Simulation summary

Measurements on K2As2SnS6 (P-3) find a band gap of 1.89 eV (powder, diffuse reflectance). With rev-vdW-DF2, we obtain for K<sub>2</sub>As<sub>2</sub>SnS<sub>6</sub> in P-3, No. 147 a calculated band gap of 1.03 eV.

Calculations on TaVNb<sub>2</sub>O<sub>10</sub> in P1, No. 1 with PBEsol yield a calculated band gap of 1.58 eV.

With PBEsol, we obtain for NiMoSi in P-62m (at 3 GPa) a calculated band gap of 0.00 eV.

With GW (G0W0@PBE), we obtain for ordered Li<sub>3</sub>P<sub>0.5</sub>As<sub>0.5</sub> in P-6m2, No. 187 (+4.5% equibiaxial strain in (10-10), other strain components zero) a calculated band gap of 1.36 eV.

With LDA, we obtain for Mg<sub>2</sub>AuAg in Fm-3m, No. 225 ((111) in-plane biaxial strain of -1.5%) a calculated band gap of 0.00 eV.

With GFN1-xTB (tight binding), we obtain for WMoS3Se in P3m1 (+3% biaxial strain in the (0001) plane, other dimensions held) a calculated band gap of 0.77 eV.

With r2SCAN, we obtain for OsTcO6 in P4/mmm (at 4 GPa) a calculated band gap of 0.00 eV.

Measurements on InS (β, orthorhombic, Pnnm) find a band gap of 2.07 eV (indirect). Calculations on InS in P63/mmc with HSE06 yield a calculated band gap of 1.50 eV.

With GW (G0W0@PBE), we obtain for TiSiC<sub>2</sub> in P3m1, No. 156 (keeping the HfSiC<sub>2</sub> lattice) a calculated band gap of 1.70 eV.

In the lab, LiGaO2 (Pna21) shows a band gap of 5.6 eV (powder, optical band gap). With MS2, we obtain for lithium gallate in Imma, No. 74 a calculated band gap of 1.17 eV.

Calculations on ScZr<sub>2</sub>TaO<sub>8</sub> in I-4, No. 82 with HSE06 yield a calculated band gap of 5.17 eV.

When unstrained GaP (zincblende, F-43m) is measured, the band gap is 2.25 eV (indirect). With PBE0, we obtain for gallium phosphide in F-43m, No. 216 (keeping the GaAs lattice) a calculated band gap of 1.92 eV.